Within r²SCAN, Y₅Ge₃ (P6₃/mcm, #193) is found to have a calculated bandgap energy of 0.00 eV. Measurements on it find a band gap of 0 eV (metallic, no gap).

calcium zinc oxysulfide (CaZnOS) (P6₃mc, #186) was studied in r²SCAN, where its calculated bandgap energy equals 3.39 eV. In the lab, it shows a band gap of 3.7 eV (hexagonal).

Within HSE06, Cs₂GeO₂Se (P2₁/m, #11) is found to have a calculated bandgap energy of 3.27 eV.

ZrIrGe (Pnma) was studied in r²SCAN, where its calculated bandgap energy equals 0.00 eV. In the lab, ZrIrGe (Pnma) shows a band gap of 0 eV (a metal, no gap).

Within r²SCAN+rVV10, BaSnS₃ (P2₁/c, #14) is found to have a calculated bandgap energy of 2.47 eV.

Within HSE06, InGeSe (R-3m, #166) is found to have a calculated bandgap energy of 0.75 eV.

chalcopyrite silver aluminum telluride was studied in HSEsol, where its calculated bandgap energy equals 2.09 eV. In the lab, it shows a band gap of 2.3 eV.

hexagonal close-packed thallium was studied in r²SCAN, where its calculated bandgap energy equals 0.00 eV. In the lab, Tl (P63/mmc) shows a band gap of 0 eV (a metal, no gap).